PBEsol gives Ni2PdIn [P4/mmm] (on the lattice of Ni2AuIn) a density of states within about 0.2 eV of the Fermi energy of 1.110 states/eV per atom, a spin polarization near the Fermi level of -29.32 % and a maximum site-projected spin moment of 0.193 Bohr magnetons.
PBEsol+DMFT predicts that ZrV2S4Se2 [P-3m1, no. 164] has a max. long-lived d moment (PM state) of 0.898 Bohr magnetons, a largest instantaneous d-shell moment m_inst of 1.960 Bohr magnetons and a m*/m_band of 1.847.
HSE06 gives KCdBiCl6 [P312] a compression modulus of 14 GPa.
LDA predicts that KLaO2 [P63/mmc, no. 194] has an atomic volume of 17.6 Å3/atom. Measurements on KLaO2 (R-3m) find a volume of 18.49 Å³/atom (diffraction).
RPA@PBEsol gives PdPtH6 [R-3] (remark: doubtful: it includes the strain energy of another functional's geometry) a formation energy of 0.24 eV/atom.
HSE12s predicts that LaRuIrB2 [I-4m2, no. 119] has a compression modulus of 136 GPa.
PBEsol gives Pt7Au [Fm-3m] a lowest zone-centre optic mode frequency (negative when imaginary) of 83.14 cm^-1, a λe-ph of 0.429 and an average distance an electron travels between collisions at room temperature of 6.122 nm.
r2SCAN gives HfNb3CN3 [Pm-3m, no. 221] a ν_VRH of 0.276, a polycrystalline P-wave velocity of 7.441 km s⁻¹, a polycrystalline transverse sound velocity of 4.137 km s⁻¹ and a θD from elastic constants of 615.9 K.